Task: estimate the DFT (PBEsol) result for Co2PtNiAl4 (P4/mmm).
Answer: cell length a 2.814 Å, cell parameter along the c axis 12.26 Å, mass density 8.201 g/cm^3, avg. NN distance r$_{NN}$ 2.484 Å and shortest nearest-neighbor distance 2.453 Å

Q: What does DFT (PBEsol) give for ordered Ga$_{0.25}$Al$_{0.75}$N (Pm, #6)?
A: The cell length a is 5.043 Å, the b-axis lattice constant is 3.130 Å, the cell parameter along the c axis is 5.417 Å and the lattice angle β of the conventional cell is 90.03 degrees.

Task: estimate the DFT (PBEsol) result for an As-on-Te substitution in a sheet of Sc$_2$Se$_2$Te (sublattice concentration 1/7).
Answer: cell length a 3.902 Å, vertical distance between the top and bottom atoms 6.576 Å, average distance from the dopant site to its 6 nearest neighbors 2.821 Å and areal strain based on area per atom -1.830 %

Task: estimate the DFT (PBE) result for Hf2S (P63/mmc).
Answer: cell length a 3.387 Å and cell parameter along the c axis 11.81 Å
Experimentally, it has a = 3.37, c = 11.79 Å (anti-2Ha-NbS2 type).

Task: estimate the DFT (PBE) result for a Mn-on-Ta substitution in Ta$_2$Nb$_4$C$_3$ (P$\bar{3}$m1, #164) (with 25% manganese).
Answer: cell length a 3.118 Å, cell parameter along the c axis 14.68 Å, average distance from the dopant site to its 3 nearest neighbors 2.001 Å and relative change in volume per atom -2.583 %

Q: What does DFT (PBE) give for a Sb-on-Sn substitution in a sheet of ZrSn$_2$S$_6$ (sublattice concentration 1/6)?
A: The cell length a is 3.686 Å, the b-axis lattice constant is 19.43 Å, the vertical distance between the top and bottom atoms is 3.012 Å, the average distance from the dopant site to its 6 nearest neighbors is 2.613 Å and the areal strain based on area per atom is 0.341 %.

Q: What does DFT (PBE) give for lithium caesium sulphate (P6$_3$, #173)?
A: The cell length a is 5.508 Å and the cell parameter along the c axis is 9.043 Å.

Task: estimate the PBE+D3(BJ) result for MoReSe$_4$ (Cm, #8).
Answer: cell length a 12.92 Å, b-axis lattice constant 3.233 Å, cell parameter along the c axis 5.688 Å, mass density 8.455 g/cm^3, avg. NN distance r$_{NN}$ 2.513 Å and lattice angle β of the conventional cell 98.80 degrees

Q: What does DFT (PBE) give for a N-on-O substitution (site 1 of 2) in Li$_2$ZrWO$_6$ (R3, #146) (with 8.33% nitrogen)?
A: The cell length a is 5.236 Å, the cell parameter along the c axis is 14.09 Å, the average distance from the dopant site to its 4 nearest neighbors is 2.211 Å and the relative change in volume per atom is 1.093 %.

Q: What does DFT (PBE) give for S substituting for N (site 2 of 2) in beta-Si3N4 (P63/m) (1 in 16)?
A: The cell length a is 7.773 Å, the cell parameter along the c axis is 2.982 Å, the average distance from the dopant site to its 3 nearest neighbors is 2.140 Å and the relative change in volume per atom is 4.952 %.

Task: estimate the DFT (PBE) result for AlN (Fm-3m).
Answer: cell length a 4.069 Å, mass density 4.041 g/cm^3, avg. NN distance r$_{NN}$ 2.035 Å and mean separation ⟨d⟩ between aluminum and its 6 closest neighbors 2.035 Å
Measurements on AlN (Fm-3m) find a = 4.045 Å (powder). Measurements on AlN (P63mc) find a density of 3.3 g/cm³ (ceramic, 99% purity).

Task: estimate the r2SCAN meta-GGA result for Ag substituting for Mg in MgCr2O4 (I41/amd) (1 in 4).
Answer: cell length a 5.941 Å, cell parameter along the c axis 8.403 Å, average distance from the dopant site to its 4 nearest neighbors 2.139 Å and relative change in volume per atom 2.307 %

Q: What does DFT (PBE) give for a Si-on-As substitution (next to 1 Al and 3 Ga) in CuPt-ordered Ga$_{0.5}$Al$_{0.5}$As (sublattice concentration 1/14)?
A: The cell length a is 4.056 Å, the cell parameter along the c axis is 20.02 Å, the average distance from the dopant site to its 4 nearest neighbors is 2.436 Å and the relative change in volume per atom is -0.066 %.

Task: estimate the DFT (PBE) result for beta-copper tetraiodomercurate (I$\bar{4}$2m, #121).
Answer: cell length a 6.183 Å, cell parameter along the c axis 12.93 Å, mass density 5.613 g/cm^3, avg. NN distance r$_{NN}$ 2.684 Å and shortest nearest-neighbor distance 2.648 Å
Experiment gives it a = 6.092, c = 12.243 Å (diffraction) and a density of 6.009 g/cm³.

Task: estimate the PBE+D3(BJ) result for a Sb-on-Nb substitution in NbMoS$_4$ (P$\bar{6}$m2, #187) (biaxial ε$_∥$ = +3% on (0001), doping level 1/4).
Answer: cell length a 3.323 Å, cell parameter along the c axis 11.91 Å, average distance from the dopant site to its 6 nearest neighbors 2.611 Å and relative change in volume per atom 0.234 %

Q: What does DFT-LDA give for a Ga-on-Ge substitution (4-fold site) in spinel trigermanium tetranitride (sublattice concentration 1/12)?
A: The cell length a is 8.194 Å, the average distance from the dopant site to its 4 nearest neighbors is 1.926 Å and the relative change in volume per atom is 0.699 %.

Task: estimate the DFT (PBEsol) result for a Pd-on-Co substitution in Fe$_7$Co (Im$\bar{3}$m, #229) (sublattice concentration 1/4).
Answer: cell length a 5.627 Å, average distance from the dopant site to its 8 nearest neighbors 2.503 Å and relative change in volume per atom 1.857 %

Task: estimate the DFT (PBEsol) result for a Hf-on-Sc substitution in KScO$_2$ (R$\bar{3}$m, #166) (with 14.3% hafnium).
Answer: cell length a 3.204 Å, cell parameter along the c axis 18.18 Å, average distance from the dopant site to its 6 nearest neighbors 2.113 Å and relative change in volume per atom 0.545 %

Task: estimate the DFT (PBEsol) result for an Al-on-Zn substitution (site 3 of 3) in LaYPd$_5$Zn$_5$ (P3m1, #156) (sublattice concentration 1/15).
Answer: cell length a 5.308 Å, cell parameter along the c axis 8.552 Å, average distance from the dopant site to its 6 nearest neighbors 2.658 Å and relative change in volume per atom 0.312 %

Task: estimate the DFT (PBE) result for α-ThSi2-type lanthanum disilicide.
Answer: cell length a 4.343 Å, cell parameter along the c axis 13.83 Å, mass density 4.967 g/cm^3, avg. NN distance r$_{NN}$ 2.620 Å and shortest nearest-neighbor distance 2.356 Å
Experimentally, LaSi2 (I41/amd) has a = 4.27, c = 13.72 Å (Cc type (ThSi2)) and a density of 5 g/cm³ (tetragonal, ThSi2 type).

Q: What does DFT (PBE) give for LaAu$_2$Si$_2$ (I4/mmm, #139)?
A: The cell length a is 4.394 Å and the cell parameter along the c axis is 10.26 Å.
Experimentally, it has a = 4.337, c = 10.18 Å (ThCr2Si2 type, X-ray powder diffraction).

Task: estimate the r2SCAN meta-GGA result for an Al-on-Zr substitution (site 1 of 3) in zirconium(IV) carbide (P6$_3$mc, #186) (sublattice concentration 1/18).
Answer: cell length a 3.617 Å, cell parameter along the c axis 17.13 Å, average distance from the dopant site to its 4 nearest neighbors 2.099 Å and relative change in volume per atom -1.376 %

Task: estimate the PBE+D3(BJ) result for ordered Bi$_2$S$_{1.5}$Te$_{1.5}$ (C2/m, #12).
Answer: cell length a 19.56 Å, b-axis lattice constant 4.200 Å, cell parameter along the c axis 7.277 Å, mass density 7.348 g/cm^3, avg. NN distance r$_{NN}$ 2.871 Å and lattice angle β of the conventional cell 96.28 degrees

Q: What does DFT (PBEsol) give for a Ge-on-Al substitution in spinel-type Fe$_2$AlO$_4$ (sublattice concentration 1/4)?
A: The cell length a is 8.278 Å, the average distance from the dopant site to its 4 nearest neighbors is 1.786 Å and the relative change in volume per atom is 0.672 %.

Task: estimate the DFT (PBEsol) result for HfTiO4 (Pmn21).
Answer: cell length a 3.891 Å, b-axis lattice constant 6.221 Å, cell parameter along the c axis 9.234 Å, mass density 4.314 g/cm^3, avg. NN distance r$_{NN}$ 1.884 Å and shortest nearest-neighbor distance 1.787 Å
Measurements on HfTiO4 (Pbcn) find a density of 7.21 g/cm³.

Task: estimate the PBE+D3(BJ) result for W2MoS6 (Cm).
Answer: cell length a 15.09 Å, b-axis lattice constant 3.155 Å, cell parameter along the c axis 7.034 Å, mass density 6.998 g/cm^3, avg. NN distance r$_{NN}$ 2.403 Å and lattice angle β of the conventional cell 111.7 degrees

Task: estimate the r2SCAN meta-GGA result for an As-on-Ge substitution (site 1 of 3) in SnSi$_5$C$_3$Ge$_3$ (P1, #1) (sublattice concentration 1/6).
Answer: cell length a 3.563 Å, b-axis lattice constant 6.205 Å, cell parameter along the c axis 9.482 Å, average distance from the dopant site to its 4 nearest neighbors 2.362 Å and relative change in volume per atom -0.217 %

Task: estimate the DFT (PBEsol) result for Li substituting for Zn in ZnInGaTe4 (I-4) (1 in 5).
Answer: cell length a 5.978 Å, cell parameter along the c axis 12.06 Å, average distance from the dopant site to its 4 nearest neighbors 2.734 Å and relative change in volume per atom -0.403 %

Q: What does rev-vdW-DF2 give for Sb2SeTe2 (Cm)?
A: The cell length a is 20.03 Å, the b-axis lattice constant is 4.231 Å, the cell parameter along the c axis is 7.323 Å, the mass density is 6.233 g/cm^3, the avg. NN distance r$_{NN}$ is 2.965 Å and the lattice angle β of the conventional cell is 97.29 degrees.

Task: estimate the rev-vdW-DF2 result for a Cl-on-Se substitution (next to 3 Nb) in MoNbSe$_4$ (P$\bar{6}$m2, #187) (with 6.25% chlorine).
Answer: cell length a 3.363 Å, cell parameter along the c axis 12.92 Å, average distance from the dopant site to its 3 nearest neighbors 2.566 Å and relative change in volume per atom -0.479 %

Task: estimate the DFT (PBEsol) result for a (100) thin film of YMnAl (with a thickness of about 10 Å, orientation given in the ordered crystal's own axes).
Answer: cell length a 4.187 Å, b-axis lattice constant 6.751 Å, avg. NN distance r$_{NN}$ 2.586 Å and vertical distance between the top and bottom atoms 8.580 Å

Task: estimate the DFT (PBEsol) result for Au substituting for Pt in PtPdSi (I-4m2) (1 in 8).
Answer: cell length a 4.050 Å, cell parameter along the c axis 5.598 Å, average distance from the dopant site to its 4 nearest neighbors 2.522 Å and relative change in volume per atom 0.937 %